Calculated properties

Task: estimate the r2SCAN meta-GGA result for HgTe (space group P3_221) (+1% biaxial strain in the (0001) plane).
Answer: cell volume per atom 33 A^3/atom
In the lab, unstrained HgTe (F-43m) shows a volume of 33.70 Å³/atom (diffraction).

Task: estimate the bond-order (force field) result for Cd8Se3Te5 (space group Pm).
Answer: cell volume per atom 31 A^3/atom